Fe₃GaN (iron gallium nitride) [Pm-3m] by MACE-MPA-0 (machine-learned potential) => longitudinal speed of sound in a polycrystal 5.863 km/s, transverse speed of sound in a polycrystal 3.019 km/s, elastic Debye temperature 458.1 K
Ni [Fm-3m] by PET-OMat-S (machine-learned potential) => longitudinal speed of sound in a polycrystal 6.045 km/s, transverse speed of sound in a polycrystal 3.207 km/s, elastic Debye temperature 483.3 K [expt.: longitudinal speed of sound = 6.04 km/s (polycrystal, 295 K), transverse speed of sound = 3000 m/s (298 K), Debye temperature = 450 K (fcc)]